DFT results

Calculations on In4PSb3 (I-42m) with AM05 yield a C44 of 30.11 GPa, a Poisson's ratio (Voigt–Reuss–Hill average) of 0.282, a Vickers hardness (empirical model) of 3.522 GPa, a polycrystalline P-wave velocity of 3.764 km/s, a transverse sound velocity v_t of the polycrystalline aggregate of 2.075 km/s and a Debye temperature Θ_D from the average sound velocity of 215.1 K.

With r2SCAN, we obtain for Fe6Ga2N (P4/mmm) a magnetic moment of 1.65 μ_B/atom.

With PET-OMat-S+D3(BJ) (machine-learned potential), we obtain for rhombohedral BiInSe₂Te (R3̄m, rhombohedral) a C44 of 7.80 GPa and a Poisson's ratio (Voigt–Reuss–Hill average) of 0.363.

Calculations on Ta4V2FeCo (P4/mmm) with r2SCAN yield an electronic DOS in a window of about ±0.4 eV centered on the Fermi energy of 0.792 states/eV per atom, a spin polarization P close to the Fermi level of 19.08 % and a largest atomic spin magnetic moment of 1.365 Bohr magnetons.

Calculations on rhombohedral YInS₂ (R3̄m, rhombohedral) with PET-MAD-S 1.6 (machine-learned potential) yield a cell volume per atom of 25.8 Å3/atom.

With MACE-MPA-0 (machine-learned potential), we obtain for monoclinic TiTa₂W₅ (Pm, monoclinic) a cell volume per atom of 16.6 Å3/atom.

Calculations on Co2Ni3Si10 (Immm) (+2.4% biaxial strain in the (001) plane) with r2SCAN yield a cell volume per atom of 13.1 Å3/atom.

With HSEsol, we obtain for orthorhombic Nb₅Pb (Cmmm, orthorhombic) a theoretical electronic band gap of 0.00 eV.

Calculations on monoclinic lithium orthovanadate (P2/c, monoclinic) (uniaxial [010] strain of -1%) with HSE06 yield a theoretical smallest direct gap of 3.874 eV, an E(ε) − E(0) of 0.522 meV atom⁻¹ and a σ (uniaxial, tension positive) of -1.699 GPa. In experiments on unstrained Li3VO4 (Pmn21), the optical gap is 3.87 eV (single crystal, UV-visible transmission edge).

Calculations on tetragonal Mg₅Zr₃ (I4/mmm, tetragonal) with LAK yield an electronic DOS in a window of about ±0.2 eV centered on the Fermi energy of 0.929 states/eV per atom.

With SCAN, we obtain for tetragonal Ni₃Cd (I4/mmm, tetragonal) a magnetic moment of 0.39 μ_B/atom.

With DD-RSH-CAM, we obtain for orthorhombic GaAl₃P₂Sb₂ (Amm2, orthorhombic) a theoretical smallest direct gap of 1.134 eV.

With rVV10, we obtain for monoclinic C₃₀H₁₈ (C2/c, monoclinic) (at 6 GPa) an effective mass of electrons of 0.79 m₀.

With r2SCAN, we obtain for hexagonal BaAg₅ (P6/mmm, hexagonal) an electronic DOS in a window of about ±0.2 eV centered on the Fermi energy of 0.501 states/eV per atom.

With r2SCAN, we obtain for monoclinic Zr₂Nb₂Ge₃ (C2/m, monoclinic) a cell volume per atom of 18.5 Å3/atom.

Calculations on monoclinic Cu₂CdPbS₃Te (Cm, monoclinic) with PBEsol yield a cell volume per atom of 23.5 Å3/atom.

Calculations on Mg2MnBr6 (R-3) with HSE06 yield a largest atomic spin magnetic moment of 4.559 Bohr magnetons.

With r²SCAN+D3(BJ), we obtain for trigonal Hf₂Ta₂S₅Se₃ (P3m1, trigonal) (at 1.5 GPa) a relative change in volume ΔV/V_0 of -3.648 %.

Calculations on hexagonal Cr₄GeC₂As (P6̄m2, hexagonal) with PBEsol+DMFT yield a largest paramagnetic-state d-shell local moment at long times of 0.873 Bohr magnetons, a max. instantaneous d moment of 2.146 Bohr magnetons and a mass enhancement factor of 1.972.

Calculations on NiCu3Al (I4mm) (at 5 GPa) with SG4 yield a theoretical electronic band gap of 0.00 eV.

With r²SCAN+rVV10, we obtain for trigonal MnNiCl₆ (P3̄1m, trigonal) a lattice parameter along the a axis of 6.002 angstrom, a cell length c of 5.746 angstrom, a density of 3.023 g cm⁻³ and an average nearest-neighbour interatomic distance of 2.286 angstrom.

Calculations on tetragonal Ti₃Fe₄Ga (P4/mmm, tetragonal) with PBEsol yield a C44 of 80.39 GPa, a Poisson's ratio (Voigt–Reuss–Hill average) of 0.290, a polycrystalline P-wave velocity of 6.809 km/s, a transverse sound velocity v_t of the polycrystalline aggregate of 3.700 km/s and a Debye temperature Θ_D from the average sound velocity of 534.8 K.

Calculations on NiCu15 (P-6m2) with r2SCAN yield an electronic DOS in a window of about ±0.4 eV centered on the Fermi energy of 0.382 states/eV per atom.

With HISS, we obtain for hexagonal CrMoPt₆ (P6̄m2, hexagonal) (remark: doubtful: the cells may be in different spin or electronic states, so their differences needn't come from the stated change) a cell volume per atom of 15.0 Å3/atom.